Computed values

According to r2SCAN+SOC, GaAl3 (Cmmm) has a mean density of states in a window of roughly ±0.2 eV centred on E_F of 0.362 states/eV per atom. At the PET-OMAD-S+D3(BJ) (machine-learned potential) level, ScInCl4Br2 (C2, no. 5) shows a bulk elastic modulus of 18 GPa. At the r²SCAN level, La2AsTe (R-3m) (+0.5% biaxial strain in the (11-20) plane) shows a computed bandgap of 0.00 eV. At the HSE level, HfMg5 (Cmmm) shows a lowest zone-centre optic mode frequency (negative when imaginary) of 142.3 cm-1. According to r2SCAN+SOC, Ta4ZrNbW2Co4 (Amm2, no. 38) has a V/N of 15.2 A^3/atom. According to r²SCAN, Mg7Ga intermetallic (P-6m2, no. 187) has a D_calc of 2.324 g/cc, an average nearest-neighbour interatomic distance of 3.081 Å and an average Ga-site bond length (12 nearest neighbors) of 3.111 Å. According to MS0, Pt2Al (I4/mmm) has a (ρλ)_ab of 7.934 10⁻¹⁶ Ω m² and a ρ_0λ along c of 9.568 10⁻¹⁶ Ω m². At the GGA-PBEsol level, HfTiOS (R3m, no. 160) shows a V/N of 12.9 A^3/atom. According to GGA-PBEsol, Li2CdSiSe2STe (Cm) (+1.6% biaxial strain in the (001) plane) has a static dielectric constant of 9.4. At the HSE level, the indium aluminum bismuth antimonide InAl4BiSb4 (Cm, no. 8) shows a formation enthalpy of -0.22 eV atom⁻¹. At the r²SCAN level, Rb2CdGeS4 (I-4, no. 82) (on the lattice of K2CdGeS4) shows an average nearest-neighbour interatomic distance of 2.511 Å and an average distance from the Rb site to its first coordination shell of 3.381 Å. According to PET-OMat-S+D3(BJ) (machine-learned potential), Cd3Mg2S4Te (R3m, no. 160) has a bulk elastic modulus of 53 GPa. According to r2SCAN+rVV10, Sn5SiC2 (R3m, no. 160) has a computed bandgap of 0.00 eV. According to GGA-PBEsol, the magnesium cadmium sulfide Mg2Cd3S5 (Imm2, no. 44) (+2% biaxial strain in the (100) plane) has a V/N of 24.3 A^3/atom. At the DFT-LDA level, the hafnium niobium silicide HfNbSi (Ima2, no. 46) shows a mean density of states in a window of roughly ±0.2 eV centred on E_F of 0.593 states/eV per atom. According to GGA-PBEsol, CoAuCu intermetallic (P3m1, no. 156) (+2% biaxial strain in the (11-20) plane) has a V/N of 13.6 A^3/atom. According to HSE, the cobalt palladium phosphide CoPdP (P4/nmm, no. 129) has a lowest zone-centre optic mode frequency (negative when imaginary) of 75.48 cm-1. According to PET-OMAD-S (machine-learned potential), Ti2Pt2GeSn (R3m) has a Voigt–Reuss–Hill shear modulus of 58.54 GPa, an E_VRH of 155.4 GPa, an elastic stiffness c11 of 234.5 GPa, an elastic stiffness c12 of 112.6 GPa, an elastic stiffness c13 of 103.4 GPa and an elastic stiffness c33 of 245.1 GPa. At the PET-OMat-S (machine-learned potential) level, LiO (P42/mnm) (+0.8% uniaxial strain along [100]) (remark: without LO-TO splitting) shows a top zone-centre optical mode of 842 cm-1. Measurements on unstrained LiO (P63/mmc) find a highest zone-centre phonon of 790 cm⁻¹ (powder, Raman). According to r2SCAN+D3(BJ)-ATM+SOC, Y2ZnAl3 intermetallic (P63/mmc, no. 194) has a mean density of states in a window of roughly ±0.4 eV centred on E_F of 0.577 states/eV per atom. At the r²SCAN level, wurtzite AlAs (P63mc) (at 4 GPa) shows a computed bandgap of 2.10 eV. When AlAs (cubic, F-43m) at ambient pressure is measured, the band gap is 2.16 eV (indirect). According to rMS-RPBEl, Cu2SiO4 (I-42d) has a net spin moment of 0.29 μB/atom. According to PET-MAD-S 1.6 (machine-learned potential), the potassium lithium phosphide K2LiP (R3m, no. 160) (remark: doubtful: it relaxed to a cell whose proportions differ from the given one's by over 8%) has a lowest zone-centre optic mode frequency (negative when imaginary) of 115.7 cm-1. According to HSE, Ba2SnBi intermetallic (P4/mmm, no. 123) has a V/N of 37.6 A^3/atom. At the HSE level, LaCaNi4In2 intermetallic (P-6m2, no. 187) shows a mean density of states in a window of roughly ±0.2 eV centred on E_F of 0.514 states/eV per atom. According to r²SCAN, the magnesium zinc aluminum germanide Mg3ZnAl3Ge2 (P-62m, no. 189) has a phonon-induced electrical resistivity parallel to the basal plane at 300 K of 24.81 μΩ cm, a 300 K lattice-scattering resistivity along c of 21.70 μΩ cm, an electron-phonon interaction constant lambda of 0.392 and an electronic mean free path at T = 300 K of 9.487 nm. According to GGA-PBEsol, ScCu2Sn3 (P6/mmm) (on the lattice of ScCu2Al3) has a mean density of states in a window of roughly ±0.2 eV centred on E_F of 0.456 states/eV per atom. At the r²SCAN level, Sc3In3Al2N8 (P2/m) (-2% uniaxial strain along [010]) shows a length of lattice vector a of 5.475 Å, a b-axis lattice constant of 6.196 Å, a c of 5.523 Å, a D_calc of 6.088 g/cc, an average nearest-neighbour interatomic distance of 2.170 Å and a shortest Al–neighbor distance in the first coordination shell of 2.105 Å. At the HSE level, Cd2OS (P3m1, no. 156) (at 1 GPa) shows a computed bandgap of 0.58 eV. At the r²SCAN level, KN3 (R-3m) (+2.25% shear strain between [1-100] and [11-20]) shows a strain-induced change in total energy of 0.164 meV/atom and a shear stress τ of 0.115 GPa. At the ωB97X level, the lithium cobalt gallium oxide LiCo2GaO4 (I-42m, no. 121) shows a computed lowest direct band-gap energy E_dir of 8.565 eV and a largest atomic spin magnetic moment of 2.631 μ_B. At the r2SCAN+D3(BJ) level, 1T-NbTe2 (P-3m1) (+0.75% uniaxial strain along [11-20]) shows a mean density of states in a window of roughly ±0.2 eV centred on E_F of 0.632 states/eV per atom, an average Fermi velocity of 4.516 10⁵ m/s, a strain-induced change in total energy of 0.426 meV/atom and a uniaxial stress σ (positive in tension) of 0.705 GPa.